DFT results

Compound, Symmetry, System, Theory, Result, measured
CuS (copper(II) sulfide), "P4₂/mmc, No. 131", +3% (001) biaxial strain, DFT (PBE), density of states within about 0.2 eV of the Fermi level 0.389 states/eV per atom; mean Fermi velocity 6.306 10⁵ m/s, -
α-silicon nitride, "P31c, No. 159", -, r2SCAN meta-GGA, theoretical smallest direct gap 5.363 eV, "optical gap = 5.6 eV (powder, diffuse reflectance edge)"
ZrO2, P42/nmc, +1.5% uniaxial strain along [110], PET-OMAD-S (machine-learned potential), volume 11 Å³ per atom, unstrained ZrO2 (P42/nmc): volume = 11.13 Å³/atom (diffraction)
rocksalt barium telluride, "Fm3̄m, No. 225", -, r2SCAN meta-GGA, theoretical smallest direct gap 2.337 eV, -